Compound & Space group & System & expt. & Method & Remark & Result \\
\hline
orthorhombic CrAg4O4 & Cmcm, no. 63 & - & - & PBE+U & - & largest spin moment on one atom 1.950 μB \\
cubic TiZrBa2O6 & Fm-3m, no. 225 & - & - & GGA-PBE & without LO-TO splitting & highest zone-center phonon frequency 749 cm⁻¹ \\
CrTiCN & Pm & - & - & HSEsol & - & largest spin moment on one atom 2.662 μB \\
orthorhombic NiYC2 & Amm2, no. 38 & -2% equibiaxial strain in (001) & - & r²SCAN & - & longest distance from Ni to its first shell of neighbours 1.982 Å; strain normal to the (001) plane 1.465 % \\
Nb & Im-3m & at 12 GPa & Nb (Im-3m) at ambient pressure: volume 18.56 Å³/atom (diffraction) & revTPSS & - & volume 16.7 Å³ per atom \\
Ba2ZnN2 & I4/mmm & - & - & LDA & - & theoretical smallest direct gap 0.418 eV \\
NiFe & R-3m & - & - & SCAN & doubtful: it includes the strain energy of another functional's geometry & formation energy -0.03 eV per atom \\
orthorhombic Al2GaAs3 & Imm2, no. 44 & - & - & GGA-PBEsol & - & volume 22.9 Å³ per atom \\
tetragonal InAgTi2 & P4mm, no. 99 & uniaxial [100] strain of +1% & - & PET-OMat-S (machine-learned potential) & - & lowest optical phonon at the zone centre (negative if imaginary) 109.2 cm⁻¹ \\
MgO & P42/mnm & - & MgO (Fm-3m): volume 9.34 Å³/atom (300 K, diffraction) & PBE+D3(BJ) & - & volume 12.6 Å³ per atom \\
orthorhombic Al4TaTi & Amm2, no. 38 & uniaxial [010] strain of -3% & - & r²SCAN & - & theoretical band gap 0.00 eV \\
PdPtTe2 & P-3m1 & - & - & MACE-MPA-0 (machine-learned potential) & without LO-TO splitting & highest zone-center phonon frequency 139 cm⁻¹ \\